Calculated properties

With DFT-PBEsol, we obtain for Nowotny–Juza LiPZn (at a pressure of 9 GPa) a cell volume per atom of 13.7 Å^3/atom. In experiments on LiPZn (F-43m) at ambient pressure, the volume is 16.08 Å³/atom (diffraction).
With r²SCAN+SOC, we obtain for B2W in Pmmn, #59 a cell volume per atom of 9.5 Å^3/atom. Experiment gives B2W (P6/mmm) a volume of 8.03 Å³/atom (diffraction).
Calculations on As4HgIn4Se in R3m, #160 with SevenNet-l3i5+D3(BJ) (machine-learned potential) yield a cell volume per atom of 28.8 Å^3/atom.
Calculations on AlCZr3 in Pm-3m, #221 with DFT (LDA) yield a cell volume per atom of 17.5 Å^3/atom.
With TPSS, we obtain for MgCdZnTe3 in R3m a cell volume per atom of 33.1 Å^3/atom.
Calculations on AgI5Na4 in Immm, #71 with DFT-PBEsol yield a cell volume per atom of 31.4 Å^3/atom.
Calculations on CaCl2Hg in R-3m, #166 with r²SCAN+SOC yield a cell volume per atom of 32.8 Å^3/atom.
Calculations on Ge3Sn in R3m, #160 (+0.5% equibiaxial strain in (0001)) with DFT-PBEsol yield a cell volume per atom of 25.9 Å^3/atom.
Calculations on Ca2CuGaRh in Imm2, #44 (at a pressure of 1 GPa) with DFT (r2SCAN) yield a cell volume per atom of 20.2 Å^3/atom.
With DFT-PBEsol, we obtain for P3W2 in P-6m2, #187 a cell volume per atom of 15.4 Å^3/atom.
With LC-ωPBE, we obtain for MoS3 in P6_3, #173 a cell volume per atom of 21.0 Å^3/atom.
Calculations on K2NiF4-type Rb2ZnF4 in I4/mmm with DFT (r2SCAN) yield a cell volume per atom of 16.7 Å^3/atom.
Calculations on CoFe2 in P-3m1, #164 (+3% equibiaxial strain in (0001)) with DFT (r2SCAN) yield a cell volume per atom of 12.0 Å^3/atom.
With r²SCAN-L, we obtain for GeMgO8P2 in C2/m, #12 (+1% [001] uniaxial strain) a cell volume per atom of 10.5 Å^3/atom.
With DFT (LDA), we obtain for Al2BGa3P6 in P3m1, #156 a cell volume per atom of 18.7 Å^3/atom.
Calculations on Al4PAs3 in Pmm2 (-4.5% uniaxial strain along [001]) with PET-MAD-S 1.6 (machine-learned potential) yield a cell volume per atom of 22.0 Å^3/atom.